Computed values

According to HSE, KCu<sub>2</sub>Mg<sub>2</sub>V<sub>3</sub>O<sub>12</sub> [C2/c] has a highest Cu on-site moment magnitude within atom-centered spheres of 0.78 μ_B.
According to HSE, CoRuGaSi [F-43m] has a highest Co on-site moment magnitude within atom-centered spheres of 1.26 μ_B and a highest Ru on-site moment magnitude within atom-centered spheres of 0.16 μ_B.
According to HSE, Rb<sub>2</sub>Ta<sub>3</sub>MoO<sub>12</sub> [R-3m] has a highest O on-site moment magnitude within atom-centered spheres of 0.15 μ_B.
At the HSE level, KCaUCl<sub>6</sub> [P-31c] shows a highest U on-site moment magnitude within atom-centered spheres of 2.72 μ_B.
According to HSE, KNaIrBr<sub>6</sub> [P312] has a highest Ir on-site moment magnitude within atom-centered spheres of 0.62 μ_B.
According to HSE, LuMnF<sub>6</sub> [I4/mmm] has a highest Mn on-site moment magnitude within atom-centered spheres of 3.31 μ_B.
According to HSE, Ra<sub>2</sub>MnNpO<sub>6</sub> [Fm-3m] has a highest Mn on-site moment magnitude within atom-centered spheres of 4.19 μ_B and a highest Np on-site moment magnitude within atom-centered spheres of 1.29 μ_B.
At the HSE level, Pb<sub>3</sub>CuO<sub>4</sub> [Cmcm] shows a highest Cu on-site moment magnitude within atom-centered spheres of 0.68 μ_B.
According to HSE, BaYb<sub>2</sub>CoO<sub>5</sub> [Pnma] has a highest Co on-site moment magnitude within atom-centered spheres of 2.51 μ_B and a highest Yb on-site moment magnitude within atom-centered spheres of 0.98 μ_B.
According to HSE, Rb<sub>4</sub>SrMn<sub>3</sub>F<sub>12</sub> [Im-3m] has a highest Mn on-site moment magnitude within atom-centered spheres of 4.19 μ_B.
At the HSE level, SrFeAlO<sub>4</sub> [I-4] shows a highest Fe on-site moment magnitude within atom-centered spheres of 3.77 μ_B and a highest O on-site moment magnitude within atom-centered spheres of 0.16 μ_B.
At the HSE level, Ba<sub>3</sub>Cu<sub>3</sub>Sc<sub>4</sub>O<sub>12</sub> [I4/mcm] shows a highest Cu on-site moment magnitude within atom-centered spheres of 0.67 μ_B and a highest O on-site moment magnitude within atom-centered spheres of 0.16 μ_B. Experimentally, it has an ordered moment of 1 μB (tetragonal perovskite-derived 334 phase, powder, for Cu, 2 K, isothermal magnetization).